First-principles data

Q: What does HISS give for Cd<sub>2</sub>HgSeTe<sub>2</sub> in Imm2, No. 44?
A: The volume is 32.6 Å³ per atom.

Task: estimate the MACE-MPA-0 (machine-learned potential) result for Ca<sub>2</sub>LaNbO<sub>6</sub> in R3, No. 146 (-1% biaxial strain in the (0001) plane).
Answer: volume 14.7 Å³ per atom

Task: estimate the r²SCAN result for ZrNbRe2 in P4/mmm.
Answer: volume 17.0 Å³ per atom

Q: What does MACE-MPA-0+D3(BJ) (machine-learned potential) give for SrCa2O3 in P-3m1 (at 6 GPa)?
A: The volume is 14.1 Å³ per atom.

Q: What does MACE-MPA-0 (machine-learned potential) give for ordered Ga<sub>0.75</sub>Al<sub>0.25</sub>N in P-43m, No. 215 (+1.6% uniaxial strain along [001])?
A: The volume is 11.5 Å³ per atom.

Q: What does HSE12s give for LuIr in P6<sub>3</sub>/mmc, No. 194?
A: The volume is 21.4 Å³ per atom.
As measured, LuIr (Pm-3m) has a volume of 18.50 Å³/atom (diffraction).

Task: estimate the PBEsol result for Ga<sub>4</sub>AlNAs<sub>4</sub> in R3m, No. 160.
Answer: volume 20.3 Å³ per atom

Q: What does OFR2 give for ε-HfH2 in I4/mmm?
A: The volume is 8.4 Å³ per atom.
In experiments on it, the volume is 8.77 Å³/atom (diffraction).